* AlAg [C2/m], on the lattice of AlCu: r2SCAN average DOS within approximately ±0.2 eV of the Fermi level 0.164 states/eV per atom
* bromargyrite (silver bromide), +0.5% equibiaxial strain in (111): HSE06 calculated lowest direct bandgap 3.950 eV [experiment: unstrained AgBr (phase not stated): smallest direct gap = 4.44 eV (4.2 K, exciton peak plus binding energy, optical absorption)]
* ScTaFe2 [Fm-3m], cell parameters taken from TiTaFe2: PBEsol maximum local spin moment 0.000 Bohr magnetons, Poisson's ratio (Hill) 0.313, v_L (polycrystal) 6.022 km s⁻¹, shear sound speed (polycrystalline) 3.142 km s⁻¹, Debye temperature from elastic wave velocities 443.5 K
* WSTe [Pm], uniaxially strained by -1% along [010]: LDA calculated energy band gap 0.00 eV
* WMo3S8 [P-6m2], cell parameters taken from WMo3Se8: rev-vdW-DF2 m_h* (harmonic average over directions) 0.848 mₑ
* BaSr2Nb3O9 [P4/mmm], +2.4% biaxial strain in the (110) plane: PBEsol atomic volume 13.5 A^3/atom
* zirconium disulfide, ultrathin sheet: PBE ionisation energy 6.45 eV
* Cr4MnFeB4 [P4/m], uniaxially strained by +1.5% along [001]: PBEsol mean strain normal to the load axis -0.426 %
* CdCrF4 [I4/mcm], [110], [001] shear strain component = +3%: LDA+U calculated energy band gap 1.12 eV
* B31 nickel monosilicide, uniaxially strained by -2% along [001]: PBE unit-cell parameter a 5.149 angstrom, b lattice parameter 3.429 angstrom, lattice parameter c 5.491 angstrom, crystallographic density D_x 5.945 g/cm³, average distance from each atom to its closest neighbor 2.285 angstrom, shortest bond length from Ni to its first coordination sphere 2.285 angstrom [experiment: NiSi (Pnma): a = 5.175, b = 3.332, c = 5.609 Å (diffraction, on the paper's own axes); unstrained NiSi (orthorhombic, Pnma): density = 5.97 g/cm³ (calculated from X-ray lattice constants)]
* BST50 [Amm2], uniaxially strained by -1.5% along [010]: PET-OMAD-S (machine-learned potential) elastic strain energy 1.988 meV per atom, applied uniaxial stress (σ > 0 for tension) -3.411 GPa
* CsCl-type TiFe, biaxially strained by +3.6% in the (001) plane, cell otherwise fixed: EAM (force field) lowest ω_opt(Γ) (< 0 if imaginary) 230.2 cm^-1